Computed values

| Formula | Symmetry | System | Method | Calculated smallest direct gap [eV] | experiment |
|---|---|---|---|---|---|
| ScCu2InO4 | C2/m | (010) biaxial strain, ε = -4.5% | SCAN | 1.734 | - |
| CO2 | P6_222 | - | HSE06@PBE | 8.777 | - |
| In6Ga2Te3Se5 | Pm | -1% biaxial strain in the (001) plane | DFT (LDA) | 0.199 | - |
| PbTiO3 | R3m | -2% uniaxial strain along [0001] | GW (G0W0@PBE) | 3.575 | - |
| ZrS2 | P-3m1 | (0001) biaxial strain, ε = -2.25% | GW (G0W0@PBE) | 2.208 | - |
| Al3As2Sb | Cm | +2% biaxial strain in the (001) plane | DFT (r2SCAN) | 1.476 | - |
| ordered Ga0.5Al1.5O3 | R3 | - | GW (G0W0@PBE) | 7.403 | Ga0.5Al1.5O3 (alloy, R-3c): band gap 7.88 eV (film, XPS energy-loss onset) |
| GaBAs2 | P-4m2 | - | DFT (LDA) | 0.544 | - |
| MgLu2O4 | I4/mmm | at 3 GPa | AM05 | 3.661 | - |
| ordered GeS0.25Se0.75 | Pm | - | HSE06@PBE | 1.586 | - |
| InAl2N3 | P3m1 | on the lattice of InGa2N3 | DFT (LDA) | 1.239 | - |
| In2GaAlS6 | P-6m2 | - | HSE06@PBE | 1.281 | - |